DFT results

La2IrNi2 [#71] by GGA-PBEsol => volume per atom 19.0 Å³ per atom
Cu2HgSnTe4 [#121], biaxially strained by +2.25% in the (001) plane by r2SCAN+D3(BJ)-ATM => energy difference ΔE with respect to the unstrained lattice 4.957 meV per atom, mean in-plane stress σ_∥ (positive = tensile) 1.155 GPa
TlBiTe2 [#160] by GGA-PBEsol => E_form -0.25 eV atom⁻¹
Hf2Mo [#63] by GGA-PBEsol => DOS near E_F (about ±0.2 eV) 1.159 states/eV per atom
zircon-type YAsO4 [#141] by GGA-PBEsol => maximum zone-centre phonon frequency ω_max of the modelled cell 861.9 1/cm
YSnN2 [#166] by r2SCAN meta-GGA (remark: doubtful) => E_form -0.55 eV atom⁻¹
MgMo2Rh3 [#123] by GGA-PBEsol => E_form -0.26 eV atom⁻¹
Ag2ZnSiS2Se2 [C2] by HSE06 hybrid DFT (remark: without LO-TO splitting) => maximum zone-center phonon frequency (no LO-TO splitting) 500 1/cm
FeSi-type RuGe, under uniaxial strain of +1% in the [110] direction by r2SCAN meta-GGA => calculated band-gap energy 0.15 eV; vs measured: unstrained RuGe (B20 cubic, P213): band gap = 0.15 eV (ceramic, electrical resistivity)
BaSrS2O8 [#148] by r2SCAN meta-GGA => static dielectric constant ε_0 8.3
ZrNi2Cu [#119] by GGA-PBEsol => Debye temperature Θ_D from the average sound velocity 400.2 K
Ti3Zn2Si [#123] by LDA (VWN) => DOS near E_F (about ±0.2 eV) 0.930 states/eV per atom